Simulation summary

monoclinic Nb<sub>2</sub>AlC (Cm) was studied in HSE03, where its theoretical band gap E<sub>g</sub> equals 0.0 eV. Measurements on Nb2AlC (P63/mmc) find a band gap of 0 eV (a metal, no gap).